Within HSEsol, calcite-type GaBO3 is found to have an energy of formation of -2.32 eV per atom.
Within revPBE, tetragonal BaO2 [I4/mmm] is found to have an energy of formation of -1.72 eV per atom. In experiments on it, the formation enthalpy is -634.2 kJ/mol (298 K, Kubaschewski thermochemical tables).
Within BLYP, B11 ZrAg [P4/nmm, no. 129] is found to have an energy of formation of -0.14 eV per atom.
TbPO4 [I4_1/amd, no. 141] was studied in rVV10, where its energy of formation equals -3.15 eV per atom. Experiment gives it a formation enthalpy of -1969 kJ/mol (powder, 298.15 K, oxide-melt solution calorimetry).
TaFe2 [P6_3/mmc, no. 194] was studied in r²SCAN, where its energy of formation equals -0.09 eV per atom. Experimentally, TaFe2 (P63/mmc) has a formation enthalpy of -13.8 kcal/mol (298 K).
Within revTPSS, Ir2S3 [Pbcn, no. 60] is found to have an energy of formation of -0.28 eV per atom. As measured, it has a formation enthalpy of -234 kJ/mol.
Sm2Mn3Sb4S12 [C2/m] was studied in RPBE, where its energy of formation equals -0.74 eV per atom.
Ti3GeC2 [P63/mmc] was studied in HSE, where its energy of formation equals -0.96 eV per atom.
Within HSE, B1 SrO is found to have an energy of formation of -2.77 eV per atom. In experiments on it, the formation enthalpy is -592 kJ/mol, or -3.07 eV/atom (298 K).
Within optB88-vdW, CuSiO3·H2O [R-3, no. 148] is found to have an energy of formation of -1.64 eV per atom. When CuSiO3·H2O (R-3) is measured, the formation enthalpy is -1.761 eV/atom (dioptase).
M'-YTaO4 [P2/c] was studied in rev-vdW-DF2, where its energy of formation equals -3.46 eV per atom. Experiment gives it a formation enthalpy of -2067 kJ/mol, or -3.571 eV/atom (M' monoclinic, powder, 298 K, oxide melt solution calorimetry with literature oxide enthalpies).
Within BLYP, IrSn2 [Fm-3m, no. 225] is found to have an energy of formation of -0.17 eV per atom.
Within GGA-PBEsol, 1T-TiTe2 is found to have an energy of formation of -0.71 eV per atom. When TiTe2 (P-3m1) is measured, the formation enthalpy is -50.9 kcal/mol.
Within GGA-PBE, cerussite (PbCO3) is found to have an energy of formation of -1.39 eV per atom. In the lab, PbCO3 (Pnma) shows a formation enthalpy of -699.2 kJ/mol (cerussite, 298.15 K).
rock-salt ThN [Fm-3m, no. 225] was studied in rev-vdW-DF2, where its energy of formation equals -1.73 eV per atom. When it is measured, the formation enthalpy is -93.5 kcal/mol (single crystal, 298 K).
Within PBE0, Tl2TeI6 [P2_1/c, no. 14] is found to have an energy of formation of -0.43 eV per atom.
Within B3LYP, Cs5P5Se12 [P-4, no. 81] is found to have an energy of formation of -0.70 eV per atom.
Within optB88-vdW, CsCl-type HfRh is found to have an energy of formation of -0.86 eV per atom. Experiment gives it a formation enthalpy of -0.9929 eV/atom (experimental value quoted from Topor and Kleppa).
Within GGA-PBE, KOH [P2_1/c, no. 14] is found to have an energy of formation of -1.32 eV per atom. In experiments on KOH (P21/m), the formation enthalpy is -424.7 kJ/mol (298 K).
Within optB86b-vdW, olivine-type Tm2ZnS4 is found to have an energy of formation of -1.78 eV per atom.
hexagonal YAlO3 was studied in r2SCAN+rVV10, where its energy of formation equals -3.58 eV per atom. Measurements on YAlO3 (perovskite, Pnma) find a formation enthalpy of -1813.4 kJ/mol (298 K).
ordered scheelite-type Bi3FeMo2O12 was studied in HSEsol, where its energy of formation equals -1.67 eV per atom.
Within revPBE, Bi3(TeO6)(BO3) [P6_3, no. 173] is found to have an energy of formation of -1.29 eV per atom.
Within HSE06+D3, CaZn2N2 [P-3m1, no. 164] is found to have an energy of formation of -0.53 eV per atom.
Within B3LYP, CeS [Fm-3m, no. 225] is found to have an energy of formation of -2.35 eV per atom. Experiment gives it a formation enthalpy of -456.5 kJ/mol (cubic, 298 K).
Within AM05, RbPb2Br5 [I4/mcm, no. 140] is found to have an energy of formation of -1.11 eV per atom.
wurtz-stannite Cu2CdSiS4 was studied in optB88-vdW, where its energy of formation equals -0.57 eV per atom.
Within r2SCAN+rVV10, calcite-type VBO3 is found to have an energy of formation of -2.69 eV per atom.
Within rev-vdW-DF2, Tl2Hg3Te4 [C2/c, no. 15] is found to have an energy of formation of -0.16 eV per atom.
Within rVV10, CdCl2-type CoCl2 is found to have an energy of formation of -0.78 eV per atom. Experiment gives it a formation enthalpy of -312.5 kJ/mol, or -1.08 eV/atom (hexagonal, 298 K).
Within vdW-DF3-opt2, alpha-SnS is found to have an energy of formation of -0.54 eV per atom. When it is measured, the formation enthalpy is -100 kJ/mol (298 K).
Within GGA-PBEsol, NdPt2 [Fd-3m, no. 227] is found to have an energy of formation of -1.04 eV per atom. In the lab, it shows a formation enthalpy of -293.8 kJ/mol, or -1.015 eV/atom (powder, direct synthesis calorimetry).